Calculated properties

PBEsol+D3(BJ) run on Te (tellurium) (space group P3121), (0001)-oriented surface, film thickness 4.0 Å (remark: doubtful) finished: WF = 4.28 eV; vs experiment: Te (P3121): work function 4.98 eV
N12 run on YIr2P2, slab model of the (100) surface, about 8 Å thick, orientation given in the ordered crystal's axes, with rhodium in place of the outermost iridium finished: theoretical energy band gap = 0.00 eV
TM run on Ba6NiCu (space group P-31c), Au substituting for Ni, 1 in 4 (remark: doubtful: it includes the strain energy of another functional's geometry) finished: ΔE_sub = -1.57 eV
HISS run on Mg3CuAl3Ge2 (space group P31m), Ni at the Ge position, 1 in every 6 substituted finished: DOS within ~0.4 eV of EF = 0.208 states/eV per atom
DFT-PBEsol run on Li3ClI2 (space group Imm2), neutral I vacancy, 30-atom cell finished: total magnetization of the cell = 1 μB, maximum site-projected spin moment = 0.037 μB
DFT-PBEsol run on SrZn4Si3 (space group P4/mmm) finished: DOS within ~0.4 eV of EF = 0.220 states/eV per atom
DFT-PBEsol run on Ca2YCu9 (space group C2/m), neutral Cu-site vacancy (site 2 of 3), 36-atom supercell finished: DOS within ~0.4 eV of EF = 0.527 states/eV per atom
DFT (LDA) run on Mg2YAu (space group Cmcm), (100)-oriented surface, film thickness 10.9 Å finished: theoretical energy band gap = 0.00 eV
r2SCAN+SOC run on AuSnSb (space group P213), (001)-oriented surface, film thickness 13.3 Å finished: WF = 4.42 eV
r2SCAN+rVV10 run on Mg3CdZn2Se6 (space group Cm), neutral Mg-site vacancy (site 3 of 3), 36-atom supercell, referenced to the pure elements finished: E_form = 5.45 eV
r2SCAN+SOC run on RbMgAgTe2 (space group I-4m2) (remark: doubtful: it includes the strain energy of another functional's geometry) finished: formation energy per atom = -0.91 eV atom⁻¹
DFT (LDA) run on NiAs-type CoSb (space group P63/mmc), Bi substituting for Sb, 1 in 16 (remark: doubtful: it includes the strain energy of another functional's geometry) finished: ΔE_sub = 0.84 eV
DFT (LDA) run on CaLa4Au5 (space group P4/mmm), (101)-oriented surface, film thickness 10.8 Å finished: DOS within ~0.2 eV of EF = 0.935 states/eV per atom
CHGNet 0.3.0 (machine-learned potential) run on rocksalt gallium(III) phosphide (space group Fm-3m), (001)-oriented surface, film thickness 12.7 Å finished: surface energy σ = 0.04 J/m2; vs experiment: GaP (F-43m): surface energy 2.6 J/m² (single crystal, (100) face, indentation bend fracture)
DFT-HSE06 run on TaNb2Mo3 (space group P4/mmm), (110) surface, 6.8 Å film (remark: doubtful: it includes the strain energy of another functional's geometry) finished: surface energy σ = 3.05 J/m2
DFT-r2SCAN run on BaMnF4 (barium manganese tetrafluoride) (space group Cmc21) (remark: not the ground state) finished: maximum site-projected spin moment = 4.382 μB; vs experiment: ordered moment 4.8 μB (for Mn, neutron diffraction)
DFT-HSE06 run on Y6Au5Sn (space group Cmmm), (010) surface, 15.2 Å film finished: WF = 3.44 eV
DFT-r2SCAN run on Fr2ZnTe2 (space group C2/c) finished: cell length a = 10.77 Å, b-axis lattice constant = 15.61 Å, length of lattice vector c = 7.235 Å
DFT-r2SCAN run on ZrS2, V substituting for Zr in a sheet, 6.25% V (remark: doubtful: the run may have ended in a false, metastable or unconverged electronic or spin state) finished: WF = 6.40 eV
DFT-r2SCAN run on SnSi7 (space group P21/m), Al at the Sn position, doped with 25% aluminum finished: cell length a = 6.838 Å, b-axis lattice constant = 3.864 Å, length of lattice vector c = 13.15 Å, average bond length at the dopant site (4 nearest neighbors) = 2.495 Å, volume change per atom = -1.218 %
AM05 run on ScBiS2 (space group C2/c), (010)-oriented surface, film thickness 5.5 Å finished: theoretical energy band gap = 0.28 eV
DFT-r2SCAN run on Li2LaAlO4 (space group I-42m), Cd at the Li position, 1 in every 8 substituted (remark: doubtful) finished: ΔE_sub = 4.75 eV
DFT-HSE06 run on WRh8 (space group I4/mmm), (110)-oriented surface, film thickness 11.4 Å finished: DOS within ~0.2 eV of EF = 0.855 states/eV per atom
DFT-r2SCAN run on Cs2Cd2OSe2 (space group C2/m), P substituting for Se, 1 in 8 finished: total magnetization of the cell = 1 μB, maximum site-projected spin moment = 0.443 μB
HISS run on Sr3As2 (space group Immm), (100) surface, 11.4 Å film finished: theoretical energy band gap = 0.00 eV
DFT-r2SCAN run on FePd2Au (space group P4/mmm) (remark: doubtful: it relaxed to a cell whose proportions differ from the given one's by over 8%) finished: bulk elastic modulus = 168 GPa
DFT-PBEsol run on VNiGe (space group Pnma), (010) surface, 7.2 Å film finished: net spin moment = 0.26 μ_B/atom
r2SCAN+rVV10 run on In2Ga4As5Sb (space group Pm), Fe at the Ga position (site 1 of 4), 1 in every 8 substituted (remark: doubtful: it includes the strain energy of another functional's geometry) finished: ΔE_sub = 1.52 eV
PBEsol+DMFT run on 2H-barium nickel trioxide finished: maximum PM-phase persistent d-shell moment = 0.029 μB, maximum instantaneous local moment of a d shell = 1.176 μB
MS-PBEl run on RuNi3Si8 (space group Fmmm) finished: DOS within ~0.4 eV of EF = 0.213 states/eV per atom
TM run on Ga (elemental gallium) (space group Cmcm), (010)-oriented surface, film thickness 4.0 Å (remark: doubtful) finished: DOS within ~0.2 eV of EF = 0.663 states/eV per atom
r2SCAN+D3(BJ) run on Zr2VS4Te2 (space group Cm), 2D sheet, 1 monolayer (remark: doubtful) finished: WF = 5.70 eV